DFT results

Within r2SCAN, Y₄As₃ (space group I4̄3d) is found to have a ΔEf of -1.4 eV/atom.
Sr₃B₂S₆ (space group R3̄c) was studied in an estimate of Ce³⁺'s light (r²SCAN+U ΔSCF and a learned potential's force constants), where its estimated ΔE_Stokes(Ce³⁺) equals 0.15 eV and its estimated FWHM of each of the two Ce³⁺ emission bands at room temperature equals 151 meV.
EuNiIn₅ (space group P4/mmm) was studied in BEEF-vdW, where its density equals 7.59 g/cm3, its energy above the convex hull of competing phases equals 0 meV atom⁻¹ and its N(EF) equals 0.44 per eV per atom.
Mn₅Si₃O₁₂ (space group C2/c) was studied in r2SCAN, where its V/N equals 10 Å^3/atom. In the lab, Mn5Si3O12 (Ia-3d) shows a volume of 10.40 Å³/atom (diffraction).
the Nb₂Ni₃Ga (112̄0) surface (space group P6₃/mmc) was studied in r2SCAN (remark: on (11−20), next to Nb and Ni), where its r2SCAN energy of H₂S fragments coadsorbed on neighboring sites equals -2.67 eV.
Lu₂O₃ (space group Ia3̄) was studied in SCAN, where its magnetization M equals 0.0 μB per atom.
Within r2SCAN, the Pd₂Pt (011̄2) surface (space group P3̄m1) is found to have a specific surface energy of 1.8 J/m2.
BiCuSe (space group Pnma) was studied in r²SCAN+rVV10, where its V/N equals 26 Å^3/atom.
Zn2InGaO5 (space group P63/mmc) (carriers: holes) was studied in HSE06 with spin-orbit coupling where it matters, at 300 K, where its HSE06 density-of-states hole mass mdh equals 5.13 m0.
AgHg₂ (space group I4/mmm) was studied in r²SCAN+rVV10, where its magnetization M equals 0.0 μB per atom.
Pb₁₅Zr₁₆MoO₄₈ (space group P1) was studied in r2SCAN, where its bulk modulus B0 equals 102 GPa.
Within r2SCAN, Hf₂Fe₃Cu (space group P6₃/mmc) is found to have a V/N of 14 Å^3/atom.